orthorhombic caustic soda (-1.5% uniaxial strain along [100]) was studied in GGA-PBE, where its unit-cell parameter a equals 3.385 Å, its lattice constant b equals 11.65 Å, its unit-cell parameter c equals 3.434 Å, its density equals 1.961 g/cc, its ⟨d$_{NN}$⟩ equals 1.427 Å and its distance from sodium to the closest atom in its first coordination shell equals 2.341 Å. Experiment gives NaOH (alpha, orthorhombic, Cmcm) a = 3.404 Å (300 K, Cmcm setting, synchrotron powder X-ray diffraction, on the paper's own axes). Experiment gives unstrained NaOH (Cmcm) a density of 2.03 g/cm³. Within r²SCAN, Cd3Se2Te in P3m1 (+3% biaxial strain in the (0001) plane) is found to have a calculated band-gap energy of 0.6 eV. Pt2Ni2SiGe3 in Pm was studied in DFT-LDA, where its calculated band-gap energy equals 0.0 eV. Ca2STe in P-6m2 was studied in GGA-PBEsol, where its calculated band-gap energy equals 2.2 eV. Within GGA-PBE, SnMgO2 in P4/nmm is found to have a mean atomic volume of 14 Å³/atom. LiAuF6 in R-3 (+1.6% biaxial strain in the (0001) plane) was studied in GGA-PBEsol (remark: without LO-TO splitting), where its highest optical phonon frequency at Γ equals 613 cm⁻¹. Within PET-MAD-S 1.6 (machine-learned potential), SnCd$_2$Te$_3$ in No. 139 is found to have a B$_0$ of 46 GPa. Within SCAN, Hf4TaC5 in R-3m (remark: doubtful: it includes the strain energy of another functional's geometry) is found to have a formation energy per atom of -1.0 eV per atom. ordered MoSi$_{0.5}$Ge$_{1.5}$ in No. 6 was studied in CHGNet 0.3.0 (machine-learned potential), where its mean atomic volume equals 16 Å³/atom. Ga$_2$AlSbAs$_2$ in No. 156 (-3% uniaxial strain along [11-20], other dimensions held) was studied in GGA-PBE, where its ⟨d$_{NN}$⟩ equals 2.497 Å, its distance from antimony to the closest atom in its first coordination shell equals 2.595 Å and its maximum first-shell Sb–neighbour separation r$_{max}$ equals 2.665 Å. SnSi2Ge3 in Cm (Cm order with 44% unlike pairs) was studied in DFT-LDA, where its mean atomic volume equals 23 Å³/atom. Within GGA-PBE, TiTaGeSi$_3$ in No. 5 (-3.6% biaxial strain in the (100) plane) is found to have an average DOS within approximately ±0.2 eV of the Fermi level of 0.265 states/eV per atom, an elastic strain energy of 47.25 meV per atom and an average in-plane stress (σ$_{xx}$ + σ$_{yy}$)/2 (tensile > 0) of -14.95 GPa. CdTaVO$_6$ in No. 2 (P-1 order with 33% unlike pairs) was studied in PET-MAD-S 1.6+D3(BJ) (machine-learned potential), where its mean atomic volume equals 13 Å³/atom. CdFeTe$_2$ in No. 115 (+1% biaxial strain in the (001) plane) was studied in GGA-PBE, where its maximum atom-resolved spin moment equals 3.029 μ_B, its elastic strain energy equals 0.658 meV per atom and its average in-plane stress (σ$_{xx}$ + σ$_{yy}$)/2 (tensile > 0) equals 0.396 GPa. Ga5InN6 in P3m1 (+1% biaxial strain in the (0001) plane, other dimensions held) was studied in GGA-PBE, where its orientationally averaged effective hole mass (harmonic average) equals 0.466 m₀, its elastic strain energy equals 2.882 meV per atom and its average in-plane stress (σ$_{xx}$ + σ$_{yy}$)/2 (tensile > 0) equals 3.679 GPa. Within GGA-PBE, BaS in P63/mmc (+2.4% uniaxial strain along [1-100], other dimensions held) is found to have a lowest optical phonon frequency at Γ (imaginary shown as negative) of 41.23 cm⁻¹. CsRbSnF$_6$ in No. 156 was studied in optB88-vdW (remark: doubtful), where its orientationally averaged effective hole mass (harmonic average) equals 8.088 m₀. Within GGA-PBEsol, CuMnSb in No. 119 (+3% uniaxial strain along [110], other dimensions held) is found to have a calculated band-gap energy of 0.0 eV. Experiment gives unstrained CuMnSb (F-43m) a band gap of 0 eV (a metal, no gap). Al2BN3 in P3m1 (at 2 GPa) was studied in GGA-PBE (remark: doubtful), where its average electron effective mass equals 0.67 m₀. Within GGA-PBE, rock salt scandium mononitride (+2.4% biaxial strain in the (001) plane) is found to have a mean atomic volume of 12 Å³/atom. In the lab, unstrained ScN (Fm-3m) shows a volume of 11.39 Å³/atom (diffraction). LiCaTiH$_6$ in No. 216 was studied in HSE, where its magnetic moment equals 0.1 μB/atom. Si4Ge5C in R3m was studied in PET-MAD-S 1.6 (machine-learned potential), where its mean atomic volume equals 20 Å³/atom. PbGeSe3 in P3m1 (+3% biaxial strain in the (0001) plane) was studied in rVV10, where its unit-cell parameter a equals 4.122 Å, its unit-cell parameter c equals 9.124 Å, its density equals 6.392 g/cc, its ⟨d$_{NN}$⟩ equals 2.837 Å, its distance from selenium to the closest atom in its first coordination shell equals 2.742 Å and its maximum first-shell Se–neighbour separation r$_{max}$ equals 2.912 Å. AuAlO$_2$ in No. 123 was studied in DFT-LDA, where its formation energy per atom equals -1.3 eV per atom.